Computed values

With DFT (r2SCAN), we obtain for MgNi₃B₂ [P6/mmm] (ISPIN = 1) a formation energy of -0.31 eV per atom.
With r2SCAN+rVV10, we obtain for AgIn2Te4 [I-4] a density of 6.02 g/cm³, an energy above competing phases of 64 meV/atom, a cohesive energy of 2.92 eV/atom and a states at Fermi level of 0.62 per eV per atom.
Calculations on Ti2AgAl [I4/mmm] with PBEsol with the coupling to phonons yield a Sommerfeld coefficient γ of 21.69 mJ/(mol K²).
Calculations on Ca3Mn4O8 [C2] with DFT (r2SCAN) yield a density of 4.20 g/cm³ and a cohesive energy of 5.22 eV/atom.
Calculations on Ba₂SrWO₆ [P2₁/c] with DFT (r2SCAN) yield a density of 6.73 g/cm³, an energy above competing phases of -37 meV/atom and a cohesive energy of 6.08 eV/atom.
Calculations on Be₂HBO₃F₂ [P2] with hybrid DFT (HSE06) yield a formation energy of -2.60 eV per atom.
With r2SCAN+rVV10, we obtain for CsTaCl6 [R-3] a volume of 28.2 Å³ per atom.
Calculations on MnRhP [P-62m] with DFT (r2SCAN) yield a net magnetic moment of 0.00 μB per atom. As measured, MnRhP (P-62m) has a saturation moment per atom of 1 μB (4.2 K, magnetization).
With r2SCAN+D4, we obtain for Ag2PS3 [P-1] a formation energy of -0.24 eV per atom.
Calculations on MgCr₂Te₄ [Fd-3m] with DFT (PBE) yield a net magnetic moment of 0.86 μB per atom.
With r2SCAN+rVV10, we obtain for chromium(III) arsenite [P-31c] a density of 4.52 g/cm³, an energy above competing phases of -4 meV/atom and a cohesive energy of 4.97 eV/atom.
Calculations on ScBe₁₂ [I4/mmm] with DFT (PBE) yield a volume of 9.0 Å³ per atom.
With DFT (r2SCAN), we obtain for CuBe₄Al [P6₃mc] a bulk modulus of 132 GPa.
With DFT (r2SCAN), we obtain for YNi₂Ga [P6₃/mmc] a density of 7.02 g/cm³, a cohesive energy of 4.62 eV/atom and a states at Fermi level of 0.53 per eV per atom.
With DFT (r2SCAN), we obtain for CaUN₂ [R-3m] (remark: the magnetic order is undecided) a net magnetic moment of 0.49 μB per atom.
Calculations on La2HfN2Se2 [I4/mmm] with r2SCAN+rVV10 yield a formation energy of -2.13 eV per atom.
Calculations on GdScGe [Pnma] with DFT (r2SCAN) yield a net magnetic moment of 2.98 μB per atom. Experiment gives GdScGe (I4/mmm) a saturation moment per atom of 2.333 μB (approximate).
Calculations on KMn₂Cl₆ [Pc] with DFT (r2SCAN) yield a formation energy of -1.61 eV per atom.
With DFT (PBE), we obtain for LiMnNiSn [F-43m] a formation energy of -0.20 eV per atom.
Calculations on RbYO₂ [P6₃/mmc] with DFT (PBE) yield a net magnetic moment of 0.00 μB per atom.
With DFT (r2SCAN), we obtain for LaPdAuSn2 [P4/nmm] a volume of 23.7 Å³ per atom.
With DFT (PBE), we obtain for platinum manganese [P4/mmm] a formation energy of -0.47 eV per atom.
With DFT (r2SCAN), we obtain for C14 HfCr₂ a density of 10.01 g/cm³, an energy above competing phases of 105 meV/atom, a cohesive energy of 4.34 eV/atom and a states at Fermi level of 0.55 per eV per atom. Experiment gives HfCr2 (P63/mmc) a density of 10.2 g/cm³ (C14).
With DFT (r2SCAN), we obtain for Lu₁₃Pd₆ [Im-3] a calculated band gap of 0.00 eV.
Calculations on HgCdCoWO₆ [P1] with r2SCAN+U yield a calculated band gap of 1.43 eV.
With DFT (PBE), we obtain for Ta₂RhB₂ [P4/mbm] a formation energy of -0.67 eV per atom.
With DFT (r2SCAN), we obtain for SrHgAsF [P4/nmm] a density of 7.47 g/cm³, an energy above competing phases of 72 meV/atom and a cohesive energy of 3.37 eV/atom.
With DFT (r2SCAN), we obtain for InNb3O6 [Immm] a net magnetic moment of 0.00 μB per atom.
Calculations on CeCu₃Ir₄O₁₂ [Im-3] with r2SCAN+U yield a volume of 10.6 Å³ per atom.
Calculations on (C6O2Cl4)(Cl2) [C2/m] with r2SCAN+D4 yield a density of 1.95 g/cm³ and an energy above competing phases of 232 meV/atom.
Calculations on FeAsP [Pmn2₁] with DFT (r2SCAN) yield a formation energy of -0.27 eV per atom.
Calculations on Cu₂SiSe₃ [Cmc2₁] with hybrid DFT (HSE06) yield a net magnetic moment of 0.00 μB per atom.